First-principles data

1. chalcopyrite CuAlSe2 in I-42d, Te substituting for Al, 10% Te: HISS (remark: doubtful) calculated width of the largest electronic gap close to E$_F$ 1.216 eV; vs measured: undoped CuAlSe2 (I-42d): band gap = 2.61 eV (diffuse reflectance)
2. ordered Sn$_{0.4}$Si$_{0.6}$ in I-4m2: PBE0-1/3 calculated width of the largest electronic gap close to E$_F$ 1.591 eV, calculated HOMO-LUMO gap 1.591 eV
3. cadmium telluride: CAM-B3LYP calculated width of the largest electronic gap close to E$_F$ 3.985 eV, calculated HOMO-LUMO gap 3.985 eV; vs measured: band gap = 1.5 eV (sphalerite, at Γ)
4. Zr6Si2O15F in Cm, far pair: HSE03 (remark: doubtful: the cells may differ in a second way, such as a distortion that only some of them made, so their differences needn't come from the stated change) calculated width of the largest electronic gap close to E$_F$ 4.273 eV, calculated HOMO-LUMO gap 0.497 eV